Computed values

## BaGaGe (P-6m2)
r2SCAN results
remark: doubtful: the k-mesh, or the interpolation on it, may be too coarse
mean distance from Ga to its 3 nearest neighbours: 2.500 Å
mean distance from Ge to its 3 nearest neighbours: 2.500 Å

## W2Ti3V3Si8 (Pmm2), Mo substituting for W (next to 6 Si, 2 Ti and 4 W), 1 in 4
OFR2 results
remark: doubtful: it includes the strain energy of another functional's geometry
substitution energy: -0.36 eV

## cubic NbPtNi₄ (F4̄3m)
MVS results
density of states within about 0.4 eV of the Fermi level: 0.872 states/eV per atom

## Sc3Cu2 (P4/mmm), (101) surface, 12.6 Å film
HSE06 results
work function: 3.62 eV

## trigonal LaZn₂As₂ (P3̄m1)
SevenNet-0 (machine-learned potential) results
remark: without LO-TO splitting
top optical phonon: 181 cm-1

## GeSSe (Pmm2)
optB88-vdW results
remark: doubtful: it relaxed to a cell whose proportions differ from the given one's by over 8%
volume: 25.3 Å³/atom

## rhombohedral Na₂UI₆ (R3̄), sheet, layer number N = 1
r2SCAN+D3(BJ) results
net moment: 0.22 μB/atom

## rhombohedral Rh₃Co₄ (R3m)
PBEsol results
lattice constant a: 2.590 Å
lattice constant c: 43.34 Å
density: 10.77 g/cm³
mean distance to the nearest neighbour: 2.506 Å
shortest distance between two atoms: 2.436 Å

## tetragonal NbAu₄Ag (P4/mmm), neutral silver vacancy (V(Ag)), 24-atom supercell, referenced to the pure elements
MACE-MPA-0 (machine-learned potential) results
defect formation energy: 0.61 eV

## trigonal Co₂Pd₃Ni(112̄0) (P3m1), 6.6 Å thick film
r2SCAN results
calculated band gap: 0.00 eV

## rhombohedral InSbTe₂(101̄0) (R3̄m), 6.4 Å thick film
SCAN+rVV10 results
remark: doubtful: the gap is so narrow that the bands may be crossed or inverted
calculated band gap: 0.12 eV

## orthorhombic Ca₂CoCuN₂ (Pmmm), iridium atom occupying a cobalt lattice site (Ir(Co)), on 1 of 4 sublattice sites
PBEsol results
substitution energy: 0.04 eV

## tetragonal VPd₆In (P4/mmm)
TM results
density of states within about 0.4 eV of the Fermi level: 0.670 states/eV per atom
spin polarisation near the Fermi level: 34.35 %
largest spin moment on one atom: 0.840 μB

## Ir₄Al, (100) film, film thickness ~9 Å, {310}-oriented with respect to the parent cubic axes
HSE12s results
calculated band gap: 0.00 eV

## cubic Nb₂WMo (F4̄3m), neutral niobium-on-molybdenum antisite (Nb(Mo)), 32-atom supercell, referenced to the pure elements
PBEsol results
defect formation energy: 0.17 eV

## triclinic Cu₂InAlS₂Se₂ (P1), titanium atom occupying an indium lattice site (Ti(In)), on 1 of 4 sublattice sites
DD-RSH-CAM results
calculated widest gap near the Fermi level: 2.204 eV
calculated gap between filled and empty levels: 2.204 eV
net spin moment of the cell: 1 μB
largest spin moment on one atom: 0.928 μB

## trigonal Mn₂Rh₃Ge(112̄0) (P3̄m1), 6.4 Å thick film
PBEsol results
surface energy: 2.01 J/m2

## monoclinic W₃MoS₈ (Pm)
TM results
calculated band gap: 0.99 eV
lab value: Mo0.25W0.75S2 (alloy, P63/mmc): optical gap = 1.9 eV (1 layer, reflectance contrast at room temperature)

## monoclinic InB₄Sb₅ (Cm), neutral antimony vacancy (V(Sb)) (next to 2 B), periodic cell with 30 atoms
HSE06 results
density of states within about 0.4 eV of the Fermi level: 0.119 states/eV per atom

## hexagonal PdWP₂ (P6₃/mmc), sulfur atom occupying a phosphorus lattice site (S(P)), on 1 of 16 sublattice sites
r2SCAN results
substitution energy: -0.01 eV

## hexagonal NbAu₂ (P6/mmm), iron atom occupying a gold lattice site (Fe(Au)), on 1 of 18 sublattice sites
r2SCAN+rVV10 results
remark: doubtful
net spin moment of the cell: 1.802 μB

## triclinic CuTa₂O₆(001) (P1̄), 11.9 Å thick film
HSE06 results
remark: not the ground state
surface energy: 1.30 J/m2

## NbPd14Al (P4/mmm)
PBEsol results
density of states within about 0.4 eV of the Fermi level: 0.989 states/eV per atom

## chalcopyrite AgInS₂ (I4̄2d)
PBEsol+U results
calculated widest gap near the Fermi level: 0.316 eV
calculated gap between filled and empty levels: 0.316 eV
lab value: band gap = 1.9 eV (chalcopyrite, 298 K, low-temperature form)

## orthorhombic Rb₂K₄AsBi (Amm2)
r2SCAN results
volume: 43.9 Å³/atom

## W2Mo3S4Se6 (Cm)
r2SCAN+D3(BJ) results
calculated band gap: 1.02 eV

## orthorhombic Li₂O(001) (Pnma), 11.7 Å thick film
EV93 results
ionization energy: 3.43 eV

## MgPt2Si2 (C2/m), neutral Pt-on-Mg antisite, 30-atom cell, from the pure elements
PBEsol results
defect formation energy: 1.39 eV

## GaAlN2 (Cm)
PBEsol results
energy of formation: -1.07 eV/atom

## Au₆Cu₅In, (001) film, ~13 Å thick ({110} of the parent cubic lattice), outermost Au replaced by Pt
WC results
density of states within about 0.2 eV of the Fermi level: 0.338 states/eV per atom

## rhombohedral Ca₂Ir₃Si (R3̄m)
PBEsol results
density of states within about 0.4 eV of the Fermi level: 0.671 states/eV per atom

## orthorhombic CuInS₂(100) (Pnma), 19.2 Å thick film
HSE06 results
calculated band gap: 1.65 eV
lab value: bulk CuInS2 (chalcopyrite, I-42d): band gap = 1.5 eV (298 K)